Calculated properties

HgBe3Te4 in C2 by HSEsol -> calculated smallest direct gap 2.51 eV, calculated fundamental gap including spin–orbit effects 2.11 eV, ρ 6.29 g/cm³, energy above the lowest-energy combination of other phases 23 meV per atom
Cu2Re3O9 in P6/mmm by r2SCAN meta-GGA -> difference in %R between polarizations (λ = 633 nm) 5 points, imaginary part of the interband dielectric function averaged over 800–2500 nm 17.3, mean absorption cross section per unit volume of a small sphere in water at wavelengths from 700 to 1350 nm 13.7 μm² per μm³, mean absorption cross section per unit volume of a small sphere in water at wavelengths from 400 to 700 nm 37.0 μm² per μm³
V2O5 in C2/m by r2SCAN+U -> formation energy per atom -2.26 eV/atom; vs expt.: V2O5 (orthorhombic, Pmmn): formation enthalpy -1551 kJ/mol, or -2.296 eV/atom (298 K)
LaCo4Sn3Sb9 in R3, temperature: 300, bands: hse06, carriers: electrons, doping: 19 by phonons at Γ and the response to a field (r2SCAN+rVV10) -> zero-frequency dielectric constant ε(0) given to AMSET 55.2, effective POP energy 16 meV
RbErCdCl6 in P312 by HSE06 hybrid DFT (remark: 4f levels left out) -> calculated smallest direct gap 5.78 eV, calculated fundamental gap including spin–orbit effects 5.75 eV
KNaLiBaInTe3 in P3m1 by r2SCAN meta-GGA -> modulus of rigidity (G) 8 GPa, Young modulus 21 GPa
CaLaBC2 in I4mm by r2SCAN meta-GGA -> atomic volume 16.6 A^3/atom
Y2InBi3 in P-3m1 by r2SCAN meta-GGA -> ρ 8.05 g/cm³, energy above the lowest-energy combination of other phases 176 meV per atom, cohesive energy 3.52 eV/atom, electronic DOS g(E_F) 0.43 per eV per atom
CdBeTeSe in R3m by HSE06 hybrid DFT -> formation energy per atom -0.63 eV/atom
IrVO4 in Imma, temperature: 300, grain: 50 by Boltzmann equation in PET-MAD, on a structure that the potential relaxed and DFT didn't -> mean phonon thermal conductivity κ_ph at 300 K and 50 nm grain size from the Boltzmann transport equation with a machine-learned interatomic potential 3.17 W/(m K)
Ba6Gd2Te3O18 in P-3 by r2SCAN meta-GGA -> modulus of rigidity (G) 52 GPa, Young modulus 133 GPa
Na2ZnB6 in P4/mmm by r2SCAN meta-GGA -> modulus of rigidity (G) 30 GPa, Young modulus 80 GPa
YVO4 in I41/amd, temperature: 300 by r2SCAN meta-GGA -> largest principal value of the r2SCAN BTE lattice thermal conductivity tensor at 300 K 11.52 W/(m K), directionally averaged lattice thermal conductivity κ_l at 300 K for a monoisotopic composition (Peierls–Boltzmann equation, r2SCAN) 9.30 W/(m K), relative weight of four-phonon processes in the scattering of heat-conducting phonons at 300 K (r2SCAN Boltzmann transport) 7.6 %, r2SCAN BTE mean free path Λ_50 at 50% thermal conductivity accumulation at 300 K 23.1 nm, BTE-calculated LTC along the a axis at 300 K using r2SCAN 8.18 W/(m K), r2SCAN lattice thermal conductivity κ_L in the b direction at 300 K from the phonon Boltzmann equation 8.18 W/(m K); vs expt.: thermal conductivity 8.9 W/(m K) (in the basal plane, 295 K, quasi-one-dimensional flash method)
Sr3W5N12 in I4132 by HSE06 hybrid DFT -> calculated smallest direct gap 1.91 eV
PbS3 in P21/m by optB86b-vdW -> ρ 4.98 g/cm³, energy above the lowest-energy combination of other phases 73 meV per atom
GaSi2PO2N4 in P21 by r2SCAN meta-GGA -> calculated smallest direct gap 5.09 eV
Mg19Zn8N18 in R3m by r2SCAN meta-GGA -> modulus of rigidity (G) 78 GPa, Young modulus 195 GPa
Sn4AsP3 in R-3, (0001) surface plane by r2SCAN+rVV10 -> ionization energy 4.90 eV
SiS2 in P42/mcm, wavelength: 248, thickness: 2000, diameter: 50, bias: 3, gap: HSE06, bands: semilocal, shift: 0.05 by a photodiode's simulation (drift-diffusion from r2SCAN and HSE06, with an input set by hand) (remark: with an input set by hand) -> photodetector bandwidth 5.08 GHz, quantum efficiency under 248 nm illumination 75 %, bandwidth × quantum efficiency 3.84 GHz, saturation photocurrent density 546.4 A/cm²
Be9Sb2SiTe8 in P-4m2, temperature: 300 by r2SCAN+rVV10 -> largest principal value of the r2SCAN BTE lattice thermal conductivity tensor at 300 K 63.20 W/(m K), directionally averaged lattice thermal conductivity κ_l at 300 K for a monoisotopic composition (Peierls–Boltzmann equation, r2SCAN) 87.68 W/(m K), relative weight of four-phonon processes in the scattering of heat-conducting phonons at 300 K (r2SCAN Boltzmann transport) 10.3 %, r2SCAN BTE mean free path Λ_50 at 50% thermal conductivity accumulation at 300 K 152.6 nm, BTE-calculated LTC along the a axis at 300 K using r2SCAN 63.20 W/(m K), r2SCAN lattice thermal conductivity κ_L in the b direction at 300 K from the phonon Boltzmann equation 63.20 W/(m K)
alpha-WB in I41/amd, (001) surface by r2SCAN meta-GGA -> surface energy 2.72 J m-2
InN in Pm-3n by r2SCAN meta-GGA -> magnetic moment 0.00 μB per atom
Sc2NiIn in Fm-3m, (110) surface, no spin by DFT (PBEsol) -> surface energy 1.11 J m-2
Li2HgGeTe4 in I-42m by r2SCAN meta-GGA -> incompressibility 28 GPa
ScW4C5 in P63/mmc, (20-21) surface plane by r2SCAN meta-GGA -> surface energy 3.32 J m-2
A15 V3Si by r2SCAN meta-GGA -> atomic volume 12.8 A^3/atom; vs expt.: volume 13.03 Å³/atom (diffraction)
Hf2ZrB2C2 in R3m by r2SCAN meta-GGA -> ρ 10.13 g/cm³, cohesive energy 7.61 eV/atom, electronic DOS g(E_F) 0.146 per eV per atom
Li3In2AlTe6 in I-42d by Meep, on r2SCAN with the gap of HSE06 -> wire-grid polarisation extinction ratio for 248 nm light 45.1 dB, transmittance of the wire-grid polariser at a wavelength of 248 nm 40 %
ZrBeC in P63/mmc by r2SCAN meta-GGA -> r2SCAN electron-phonon resistivity at 300 K in the lowest-resistivity direction 6.80 micro-ohm cm, resistivity anisotropy ρ_max/ρ_min (r2SCAN) 1.27, r2SCAN electron-phonon resistivity at 77 K in the Ziman approximation 0.45 micro-ohm cm, temperature coefficient of resistivity (TCR) due to electron-phonon scattering at 300 K, calculated with r2SCAN 0.473 % per K, Drude relaxation time at 300 K (r2SCAN) 34.7 fs, plasma energy ħω_p (r2SCAN) 4.39 eV
Cs2Te2S in Cc, (0 0 1) surface plane by r2SCAN+rVV10 (remark: may be polar) -> surface energy 0.36 J m-2
MnAlSi in I4mm by r2SCAN meta-GGA -> ρ 5.13 g/cm³, cohesive energy 4.12 eV/atom
SrSi2 in P-3m1 by r2SCAN+rVV10 -> ρ 3.43 g/cm³, energy above the lowest-energy combination of other phases 5 meV per atom, cohesive energy 4.30 eV/atom, electronic DOS g(E_F) 0.18 per eV per atom; vs expt.: SrSi2 (cubic, P4332): density 3.35 g/cm³